With hybrid DFT (HSE06), we obtain for A-site-ordered perovskite AgCu3V4O12 a theoretical least direct gap of 1.28 eV. In the lab, PdO (P42/mmc) shows a volume of 12.23 Å³/atom (diffraction). With DFT (r2SCAN), we obtain for tetragonal PdO (space group P42/mmc) a volume of 12.5 Å³ per atom. Calculations on KScO2 (space group R-3m) with DFT (r2SCAN) yield a formation energy of -3.02 eV per atom. Calculations on LuBi(BO3)2 (space group R-3) with DFT (r2SCAN) yield a volume of 12.1 Å³ per atom. With DFT (r2SCAN), we obtain for Bi2HgO5 (space group Pbca) a theoretical band gap of 0.69 eV. Calculations on As16S17 (space group P1) with HSE06+D3 yield a theoretical band gap of 2.41 eV. Measurements on Cd0.8Zn0.2Te (alloy, F-43m) find an optical gap of 1.57 eV (300 K, transmission cut-on energy, optical transmission). With hybrid DFT (HSE06), we obtain for Cd4ZnTe5 (space group I-4) a theoretical band gap of 1.69 eV. With AFQMC on cohesion (against r²SCAN+rVV10), we obtain for CaCd2As2 (space group P-3m1) a correction by AFQMC to the cohesive energy of -0.33 eV per atom. Calculations on Ba2CaMgAl2F14 (space group C2/c) with DFT (r2SCAN) yield a theoretical band gap of 8.43 eV. Calculations on Na2La2PtO6 (space group C2) with hybrid DFT (HSE06) yield a theoretical band gap of 3.84 eV. With DFT (r2SCAN), we obtain for ZrPtSn (space group F-43m) a relative energy of the PbFCl-type form of 400 meV per atom. Calculations on the SiTeS (201) surface (space group C2/m) with r²SCAN+rVV10 yield a surface energy of 0.13 J/m².